First-principles data

ZrAl2SrO6 (space group Imm2) (under 3 GPa) was studied in CHGNet 0.3.0 (machine-learned potential), where its V/N equals 10.5 Å^3/atom.
Within DFT (PBE), FeMnB8 (space group P2/m) is found to have a lattice parameter along the a axis of 4.559 Å, a cell length b of 2.983 Å, a c-axis lattice parameter of 5.307 Å, a density of 4.539 g/cc, a ⟨dNN⟩ of 1.768 Å and a conventional unit-cell parameter β of 90.07 °.
Within DFT (PBEsol), Ge11C (space group P3m1) ((0001) biaxial strain, ε = -0.8%) is found to have a DOS near EF (about ±0.4 eV) of 0.094 states/eV per atom, an elastic strain energy of 1.571 meV per atom and an average in-plane normal stress (+ tensile, − compressive) of -1.419 GPa.
Within DFT (PBE), Ge4Si3C (space group Pm) is found to have a V/N of 19.2 Å^3/atom.
ordered Ba0.5Sr0.5TiO3 (space group Amm2) (+1.5% axial strain in the [001] direction) was studied in DFT-LDA (remark: doubtful), where its hole effective mass mh* harmonically averaged over directions equals 1.254 m_e.
VTaO5 (space group Pm) was studied in DFT (PBE), where its lattice parameter along the a axis equals 3.838 Å, its cell length b equals 3.679 Å, its c-axis lattice parameter equals 6.521 Å, its density equals 5.728 g/cc, its ⟨dNN⟩ equals 1.830 Å and its conventional unit-cell parameter β equals 100.9 °.
Within DFT-LDA, K2Pb2Se5 (space group C2/c) is found to have a V/N of 27.2 Å^3/atom.
Within HSE06 hybrid DFT, BaCaTi2O6 (space group I-42m) (on the lattice of SrCaTi2O6) is found to have a calculated minimum vertical band gap of 3.696 eV.
Within rSCAN, ordered PdGe0.5Si0.5 (space group P4/mmm) (under 8 GPa) is found to have a DOS near EF (about ±0.2 eV) of 0.418 states/eV per atom and a Fermi-surface average of vF of 7.667 10⁵ m/s.
Within PBEsol+D3(BJ), ordered Mg0.5Cd0.25Zn0.25Te (space group Cm) is found to have a calculated band gap of 1.63 eV.
Within rev-vdW-DF2, HfWTe4 (space group P3m1) is found to have a DOS near EF (about ±0.2 eV) of 0.341 states/eV per atom.
tetragonal PbTiO3 (space group P4mm) was studied in DFT (PBEsol), where its V/N equals 12.6 Å^3/atom. Measurements on PbTiO3 (P4mm) find a volume of 12.66 Å³/atom (90 K, diffraction).
Within MACE-MPA-0 (machine-learned potential), Nb3SrO6 (space group R3m) is found to have a frequency of the lowest Γ-point optical mode (negative values denote imaginary frequencies) of 41.47 cm^-1.
ZnPbSe2 (space group P-6m2) was studied in DFT-LDA (remark: doubtful: it includes the strain energy of another functional's geometry), where its E_form equals -0.32 eV atom⁻¹.
VHfSi2 (space group Pmmm) was studied in r2SCAN meta-GGA, where its K0 equals 145 GPa.
Within DFT (PBE), Zr4CoNi3Si4 (space group Pm) is found to have a DOS near EF (about ±0.4 eV) of 0.583 states/eV per atom.
MoTiTaP3 (space group P3m1) was studied in r2SCAN meta-GGA (remark: doubtful: it includes the strain energy of another functional's geometry), where its E_form equals -0.94 eV atom⁻¹.
Within DFT (PBEsol), Ni3B (space group Pnma) is found to have a DOS near EF (about ±0.4 eV) of 0.883 states/eV per atom.
Within PET-OMat-S (machine-learned potential), a two-dimensional crystal of PbCl2 is found to have a frequency of the lowest Γ-point optical mode (negative values denote imaginary frequencies) of 71.76 cm^-1.
Within Tersoff (force field), quartz (SiO2) (space group P3121) ((0001) biaxial strain, ε = +2.25%) (remark: without LO-TO splitting) is found to have a highest Γ-point phonon frequency of 1215 cm^-1. When unstrained SiO2 (P3221) is measured, the highest zone-centre phonon is 1157 cm⁻¹ (1.5 K, infrared reflectivity fit).
Within vdW-DF-C09, ZnMg2O3 (space group Pmmm) (under 3 GPa) is found to have a V/N of 9.4 Å^3/atom.
NiHfGeSi (space group Pmn21) was studied in DFT (PBEsol), where its lattice parameter along the a axis equals 3.879 Å, its cell length b equals 5.713 Å, its c-axis lattice parameter equals 5.289 Å, its density equals 9.575 g/cc and its ⟨dNN⟩ equals 2.435 Å.
Within DFT-LDA, ordered ZnTe0.25S0.25Se0.5 (space group P3m1) ((0001) biaxial strain, ε = +1%) is found to have a hole effective mass mh* harmonically averaged over directions of 0.262 m_e, an elastic strain energy of 1.529 meV per atom and an average in-plane normal stress (+ tensile, − compressive) of 1.344 GPa.
Within MACE-MPA-0+D3(BJ) (machine-learned potential), TiSnPb2O6 (space group P4/mmm) is found to have a frequency of the lowest Γ-point optical mode (negative values denote imaginary frequencies) of -145.6 cm^-1.